{"compound": "monoclinic KFeHf₂F₁₁", "space_group": "Cm", "method": "DFT-r2SCAN", "maximum site-projected spin moment [μB]": 3.730}
{"compound": "orthorhombic Sr₂Cu₂VO₅", "space_group": "Immm", "method": "DFT-r2SCAN", "maximum site-projected spin moment [μB]": 1.470}
{"compound": "monoclinic CuMn₂BiTe₄", "space_group": "Cm", "system": "(010) plane strained biaxially by +4.5%", "method": "DFT (LDA)", "maximum site-projected spin moment [μB]": 4.595}
{"compound": "monoclinic VSeO₄", "space_group": "P2₁/c", "system": "ferromagnetic configuration", "method": "DFT-PBE", "maximum site-projected spin moment [μB]": 1.129}
{"compound": "sigma-Ni₂P₂O₇", "system": "(001) plane strained biaxially by +1%", "method": "HSEsol", "remark": "not the ground state", "maximum site-projected spin moment [μB]": 1.758}
{"compound": "LaCeCu2Sn2", "space_group": "P-3m1", "system": "-1.5% biaxial strain in the (11-20) plane", "method": "DFT-PBE", "maximum site-projected spin moment [μB]": 0.617, "ΔE vs. the undeformed cell [meV atom⁻¹]": 4.155, "⟨σ∥⟩ (tension positive) [GPa]": -1.928}
{"compound": "trigonal Na₂LiFeF₆", "space_group": "P3̄m1", "method": "DFT-PBE", "maximum site-projected spin moment [μB]": 3.915}
{"compound": "cubic Zn₃Mn₄O₆F₆", "space_group": "I4̄3m", "method": "PBE+U", "maximum site-projected spin moment [μB]": 4.210}
{"compound": "cubic CaNi₃Cr₄O₁₂", "space_group": "Im3̄", "method": "DFT-r2SCAN", "maximum site-projected spin moment [μB]": 2.580}
{"compound": "NiBr2", "system": "sheet, +2% uniaxial strain in its plane, at right angles to a shortest lattice vector", "method": "DFT-PBEsol", "maximum site-projected spin moment [μB]": 1.336, "ΔE vs. the undeformed cell [meV atom⁻¹]": 2.079, "uniaxial stress (tension positive) [N/m]": 0.941}
{"compound": "monoclinic Co₃VAlO₆", "space_group": "Cm", "method": "PBE+U", "maximum site-projected spin moment [μB]": 2.650}
{"compound": "orthorhombic SrCrSi₂O₇", "space_group": "Cmcm", "method": "DFT-r2SCAN", "maximum site-projected spin moment [μB]": 2.060}
{"compound": "cubic La₄CrGa₆Ge₆", "space_group": "Im3̄m", "method": "DFT-PBE", "maximum site-projected spin moment [μB]": 2.150}
{"compound": "CsCrP2Se7", "space_group": "C2", "method": "PBE0", "maximum site-projected spin moment [μB]": 3.153}
{"compound": "MnP-type FeAs", "lab value": "ordered moment 0.5 μB (MnP type, for Fe, double-helical spin order)", "method": "SCAN", "maximum site-projected spin moment [μB]": 1.639}
{"compound": "perovskite CaMnO₃", "space_group": "Pnma", "system": "collinear AFM, moments changing sign from one (001) plane to the next", "lab value": "CaMnO3 (Pnma): ordered moment 2.6 μB (for Mn)", "method": "mBJ", "maximum site-projected spin moment [μB]": 2.482}
{"compound": "cubic FePb₂TaO₆", "space_group": "Fm3̄m", "lab value": "FePb2TaO6 (alloy, R3m): ordered moment 3.08 μB (for Fe, 10 K, neutron powder diffraction)", "method": "DFT-HSE06", "remark": "not the ground state", "maximum site-projected spin moment [μB]": 4.251}
{"compound": "orthorhombic BaMn₄O₉", "space_group": "Pmmn", "method": "PBE+U", "maximum site-projected spin moment [μB]": 3.260}
{"compound": "orthorhombic Cr₂Cl₃I₃", "space_group": "Amm2", "system": "fixed Ti₂Cl₃I₃ cell", "method": "HSE03", "maximum site-projected spin moment [μB]": 3.126}
{"compound": "hexagonal BaCaV₂O₆", "space_group": "P6̄m2", "method": "DFT-r2SCAN", "maximum site-projected spin moment [μB]": 0.069}
{"compound": "CrCl₃", "system": "nanosheet, fixed CrBr₃ cell", "method": "DFT (LDA)", "maximum site-projected spin moment [μB]": 2.756}
{"compound": "trigonal Y₂MnSe₄", "space_group": "P3m1", "system": "at 1.5 GPa", "method": "PW91", "maximum site-projected spin moment [μB]": 4.067}
{"compound": "hexagonal GdCl₃", "system": "+1% uniaxial strain parallel to [0001]", "method": "DFT-r2SCAN", "maximum site-projected spin moment [μB]": 6.767}
{"compound": "MgCr4O7", "space_group": "C2/c", "method": "PBE+U", "maximum site-projected spin moment [μB]": 3.010}